Computed values

r2SCAN+DMFT at 600 K with a fixed double counting, paramagnetic, with an assumed rate for phonons gives CoGaHf in P-62m (remark: with mostly assumed scattering) a DMFT-calculated specific electrical resistance at 600 K of 83 uOhm cm and a thermoelectric power calculated within DMFT at 600 K of -12.2 μV/K.
rev-vdW-DF2 gives AsErTe in Pnma a ΔH_f of -1.19 eV per atom.
PBEsol predicts that CaAl2O4 in P21/m has a calculated E_gap of 5.12 eV.
r2SCAN predicts that As3Pb in C2/m has a mass per unit volume of 6.89 g/cm³, a formation energy with respect to competing phases of 60 meV/atom, a cohesion energy of 2.84 eV per atom and a DOS(E_F) of 0.14 per eV per atom.
PBEsol predicts that Ga2MoTi3 (0001) in P-3m1 has a surface energy per unit area of 2.29 J/m².
r2SCAN gives Ag3SnTe3 in R-3 a shear modulus G of 6 GPa and a Young modulus of 16 GPa.
r2SCAN predicts that GeO6Se2 in P21/c has a ΔH_f of -1.12 eV per atom.
a calculation of effective masses (r2SCAN on HSE06's structure, without spin-orbit coupling) gives zinc-blende cadmium selenide in F-43m a smallest energy separation to the next band among states near the valence band maximum of 0.00 eV, a m_h* along the lightest direction of 0.78 mₑ, a hole effective mass in the heaviest direction of 0.78 mₑ, a splitting between the spin-up and spin-down valence band maxima of 0.00 eV and an energy separation to the next band at the valence band maximum of 0.00 eV. Experiment gives CdSe (P63mc) a hole mass of 0.6 m_e.
HSE06 predicts that dicalcium silicate in Imma has a calculated direct band gap of 5.60 eV.
r2SCAN+rVV10 gives La10C4I15 in P-1 a ΔH_f of -1.49 eV per atom.
r2SCAN gives Ce5O12Ti2 in C2/m (remark: the magnetic order is undecided) a net magnetic moment μ of 0.21 Bohr magnetons per atom.
HSE06 predicts that MnO12Sr4Ti3 in Im-3m (remark: without scattering by spins) has a BTE-calculated a-axis lattice thermal conductivity κ_L at room temperature at the HSE06 level of 6.39 W m⁻¹ K⁻¹, a lattice contribution to the thermal conductivity along b at room temperature (Boltzmann transport, HSE06 hybrid functional) of 6.39 W m⁻¹ K⁻¹, a c-axis κ_l at room temperature obtained by solving the BTE at the HSE06 level of 6.39 W m⁻¹ K⁻¹, a mean phonon thermal conductivity κ_ph at room temperature for isotopically pure material (Boltzmann transport, HSE06) of 6.52 W m⁻¹ K⁻¹ and a largest principal value of the lattice thermal conductivity tensor at room temperature (HSE06, phonon BTE) of 6.39 W m⁻¹ K⁻¹.
r2SCAN predicts that B2 iron rhodium has a shear modulus G of 87 GPa and a Young modulus of 229 GPa. When it is measured, the Young's modulus is 170 GPa (measured Young's modulus).
r2SCAN, from the Fermi surface predicts that Nb4Ru in C2/m has a ⟨ħω_p⟩ of 5.88 eV.
r2SCAN predicts that CsCl-type LuZn has a ΔH_f of -0.38 eV per atom.
isotropic Eliashberg theory in PBEsol predicts that YRuB2 in Pnma has an isotropic Eliashberg T_c of 17.1 K. In experiments on it, the superconducting temperature is 7.7 K (LuRuB2 type).